DFT results

| crystal | symmetry | system | experiment | functional | computed band gap [eV] |
|---|---|---|---|---|---|
| CaCd2P2 | P-3m1, No. 164 | - | band gap = 1.58 eV (powder, photoluminescence) | PW91+SOC | 0.9 |
| Na3OCl | Pm-3m | +1.5% biaxial strain in the (001) plane, other dimensions held | - | DFT (PBEsol) | 2.0 |
| Sc4Se3N | Pm-3m, No. 221 | - | - | DFT (PBE) | 0.0 |
| Cu2O | Pn-3m, No. 224 | at a pressure of 16 GPa | Cu2O (Pn-3m) at ambient pressure: band gap = 2.2 eV (0 K) | GW (G0W0@PBE) | 0.6 |
| zinc-blende AlP | F-43m | - | band gap = 2.45 eV (300 K, indirect) | HSE06 hybrid DFT | 2.4 |
| Lu3PbC | Pm-3m, No. 221 | same cell size and shape as Sc3PbC | - | rev-vdW-DF2 | 0.0 |
| rock salt BaSe | Fm-3m, No. 225 | (001) in-plane biaxial strain of -0.75% | unstrained BaSe (Fm-3m): band gap = 3.7 eV | GW (G0W0@LDA) | 2.8 |
| B1 MgO | - | at a pressure of 12 GPa | MgO (Fm-3m) at ambient pressure: band gap = 7.7 eV (approximate) | GW (G0W0@PBE) | 8.0 |